DFT results

When C<sub>2</sub>N<sub>2</sub>Te (space group No. 64) is calculated with DFT-LDA, the average volume per atom is 20.2 Å³ per atom.
When the titanium oxide Ti<sub>6</sub>O (space group No. 162) (ε<sub>biax</sub> = -1.2% in the (11-20) plane) is calculated with HSE06 hybrid DFT, the average volume per atom is 14.8 Å³ per atom. Experiment gives unstrained Ti6O (P-31m) a volume of 15.43 Å³/atom (diffraction).
When Ca2RuAg3O6 (space group C2/m) is calculated with DFT (PBEsol), the average volume per atom is 14.6 Å³ per atom.
When wolframite-type scandium niobate is calculated with r2SCAN meta-GGA, the average volume per atom is 11.7 Å³ per atom.
We ran DFT-LDA on cubic germanium telluride (pressure: 4 GPa) and found that its average volume per atom is 24.0 Å³ per atom. Experiment gives GeTe (Fm-3m) at ambient pressure a volume of 27.27 Å³/atom (diffraction).
We ran GAM on the Ti-Cd-Au compound Ti<sub>4</sub>CdAu (space group No. 59) and found that its average volume per atom is 18.1 Å³ per atom.
When the copper gold bismuth telluride CuAuBi<sub>2</sub>Te<sub>6</sub> (space group No. 8) (+0.8% uniaxial deformation along [001]) is calculated with HSE06 hybrid DFT, the average volume per atom is 33.6 Å³ per atom.
When the ruthenium oxide Ru<sub>9</sub>O<sub>10</sub> (space group No. 2) is calculated with DFT (PBEsol), the average volume per atom is 10.8 Å³ per atom.
We ran PET-OMat-S (machine-learned potential) on the Mn-Pd-Pt-Ni compound Mn<sub>3</sub>Pd<sub>3</sub>Pt<sub>2</sub>Ni<sub>2</sub> (space group No. 99) and found that its average volume per atom is 14.1 Å³ per atom.
We ran rev-vdW-DF2 on VSnS2Se2 (space group C2/m) and found that its average volume per atom is 21.5 Å³ per atom.
When the Ti-Ru-Fe-Al compound TiRuFeAl (space group No. 216) is calculated with DFT (PBEsol), the average volume per atom is 12.9 Å³ per atom.
We ran r2SCAN-L on C<sub>3</sub>Si (space group No. 51) and found that its average volume per atom is 8.0 Å³ per atom.